## Ge₃Sb₄ [No. 176]
PET-OMat-S (machine-learned potential) results
remark: without LO-TO splitting
maximum zone-center phonon frequency (no LO-TO splitting): 201 cm⁻¹

## AgYO₂ [No. 194], (112̄0) plane strained biaxially by -1%
PBEsol results
lowest optical phonon frequency at Γ (imaginary shown as negative): 23.14 cm⁻¹
average high-frequency dielectric constant: 5.148
long-wavelength refractive index n∞ averaged over polarisation directions: 2.269

## TaV4WC6 [P-6], -0.8% biaxial strain in the (0001) plane
PBEsol results
DOS within ~0.4 eV of EF: 0.829 states/eV per atom
strain energy: 2.507 meV per atom
mean in-plane normal stress in the tension-positive convention: -4.924 GPa

## tetragonal perovskite barium metatitanate, (001) plane strained biaxially by -1%
rigid-ion Morse (force field) results
remark: doubtful
volume: 12.7 Å3/atom
lab value: unstrained BaTiO3 (P4mm): volume = 12.86 Å³/atom (diffraction)

## nickel monosilicide [No. 59]
optB88-vdW results
DOS within ~0.2 eV of EF: 0.303 states/eV per atom
average Fermi velocity: 5.750 10⁵ m/s
VRH shear modulus G: 54.03 GPa
Hill-averaged Young's modulus: 144.5 GPa
Poisson's ratio νH in the Hill approximation: 0.338
polycrystalline longitudinal sound velocity: 6.049 km s⁻¹
lab value: NiSi (Pnma): Young's modulus = 132 GPa (average for polycrystalline thin film)

## zinc-blende cadmium monoxide, (001) plane strained biaxially by -0.75%
LDA results
strain energy: 0.165 meV per atom
mean in-plane normal stress in the tension-positive convention: -0.247 GPa

## TaTi₂C₃ [No. 71], applied [001]–[100] shear of +2.25%
MACE-MPA-0 (machine-learned potential) results
strain energy: 4.201 meV per atom
tangential stress: 5.699 GPa

## Rb₃BrI₂ [No. 123], in the unit cell of Cs₃BrI₂
LDA results
lowest optical phonon frequency at Γ (imaginary shown as negative): 19.62 cm⁻¹